- Ba3Rh2WO9 (space group P63/mmc): DFT (r2SCAN) bulk over shear modulus 2.30, longitudinal sound speed 5.44 km/s, transverse sound speed 2.85 km/s, mean sound speed 3.19 km/s, Debye temperature 398 K, minimum lattice thermal conductivity 1.1 W/(m K)
- In5Ni2Ca (space group Immm, no. 71): DFT (r2SCAN) field gradient Vzz (Ca) 1.55 ×10²¹ V/m², field gradient's asymmetry (Ca) 0.29, quadrupole coupling size (Ca) 1.53 MHz, highest NQR line (Ca) 0.325 MHz, field gradient Vzz (Ni) 0.64 ×10²¹ V/m², field gradient's asymmetry (Ni) 0.59
- CsTl2In3Br6 (space group C2/m): hybrid DFT (HSE06) computed least direct gap 2.59 eV, computed band gap with spin-orbit coupling 2.39 eV, computed least direct gap with spin-orbit coupling 2.51 eV
- Pt4Ba3Sb4 (space group Immm, no. 71): r2SCAN+rVV10 interband ε2 (3 eV) 8.2, interband ε2 (5 eV) 6.9
- AuPt2Sc (space group I-4m2, no. 119): DFT (r2SCAN) states at the Fermi level 0.26 per eV per atom
- Ir4RhMo (space group Cmmm, no. 65): DFT (r2SCAN) nearest neighbours (Mo–Ir) 2.66 Å, nearest neighbours (Rh–Ir) 2.67 Å, nearest neighbours (Ir–Ir) 2.71 Å
- ZrPbTl2Se4 (space group C2/c, no. 15): r2SCAN+rVV10 volume 28 Å³ per atom [observed: volume 27.93 Å³/atom (296 K, diffraction)]
- AgTeF5 (space group Pnma): r2SCAN+rVV10 field gradient Vzz (Ag) 1.63 ×10²¹ V/m², field gradient's asymmetry (Ag) 0.97, field gradient Vzz (Te) -37.4 ×10²¹ V/m², field gradient's asymmetry (Te) 0.02
- Y4Se3S2 (space group C2/m, no. 12): r2SCAN+rVV10 wavelength (dip in reflectance) 600 nm, reflectance (dip in reflectance) 4 %
- Fr2PaOCl5 (space group I4mm): r2SCAN+rVV10 shifted to the HSE06 gap onset of direct absorption at 1 per μm 5.46 eV, computed onset above band gap 0.21 eV, onset of direct absorption at 10 per μm 5.71 eV, direct absorption at 589 nm 0.00 per μm, efficiency of an ideal solar cell 0.5 μm thick by direct absorption 0.0 %
- C32H30Cl2N6Pd (space group C2, no. 5): hybrid DFT (HSE06) computed band gap 4.4 eV
- CuMgS2O8 (space group P21/c, no. 14): r2SCAN+U mean Bader basin volume (Cu) 10.3 Å³, mean Bader basin volume (Mg) 4.7 Å³, mean Bader basin volume (S) 3.4 Å³, mean Bader basin volume (O) 14.5 Å³
- V3CoS8 (space group P63mc, no. 186): DFT (r2SCAN) volume 17 Å³ per atom
- LaNa2CsCl6 (space group R3, no. 146): r2SCAN+rVV10 electrons per atom (filled shells, Cs 5p) 6.0, band centre from the valence band top (filled shells, Cs 5p) -5.66 eV, electrons per atom (filled shells, La 5d) 1.5, electrons per atom (filled shells, La 4f) 0.2, band centre from the valence band top (filled shells, La 4f) -0.66 eV, electrons per atom (filled shells, Cl 3p) 5.6
- Fe2GeI8 (space group C2/m, no. 12): r2SCAN+U+rVV10 energy above hull 129 meV/atom, density 4.65 g/cm³, formation energy with spin-orbit coupling -0.233 eV/atom
- Pt2Sc2Sr (space group I4/mmm, no. 139): DFT (r2SCAN) formation energy -1.1 eV per atom
- TaAg3Se2S2 (space group Cmm2, no. 35): r2SCAN+rVV10 shifted to the HSE06 gap refractive index at 589 nm (along a) 2.53, refractive index at 589 nm (along b) 2.51, refractive index at 589 nm (along c) 2.51
- ScNa3K3Br8 (space group R-3m, no. 166): r2SCAN+rVV10 energy above hull 41 meV/atom, cohesive energy 3.31 eV/atom, density 3.08 g/cm³
- RbSb (space group P212121, no. 19): r2SCAN+rVV10 electron density of states mass 0.53 m_e, effective density of conduction states at 300 K 9.7e+18 per cm³, distance to the next conduction band 0.33 eV, hole mass 1.0 m_e, hole density of states mass 1.6 m_e, effective density of valence states at 300 K 5.2e+19 per cm³
- C6H10S (space group C2/c, no. 15): r2SCAN+rVV10 field gradient Vzz (S) -25.8 ×10²¹ V/m², field gradient's asymmetry (S) 0.60, quadrupole coupling size (S) 43.4 MHz, highest NQR line (S) 22.9 MHz
- Rh5V4Mg (space group P4/mmm, no. 123): DFT (r2SCAN) interband ε2 (3 eV) 21, interband ε2 (5 eV) 8.6
- Pd3NiSr2Sb4 (space group P-4m2, no. 115): DFT (r2SCAN) permittivity at 633 nm (ε1) -4.4, permittivity at 633 nm (ε2) 7.6
- C18H15FN2O2 (space group P-1, no. 2): r2SCAN+rVV10 nearest neighbours (C–H) 1.08 Å, nearest neighbours (C–O) 1.22 Å, nearest neighbours (N–N) 1.33 Å, nearest neighbours (C–N) 1.35 Å, nearest neighbours (C–F) 1.36 Å, nearest neighbours (C–C) 1.38 Å
- VTi3C4 (space group I4/mmm, no. 139): DFT (r2SCAN) permittivity at 633 nm (ε1) 13, permittivity at 633 nm (ε2) 19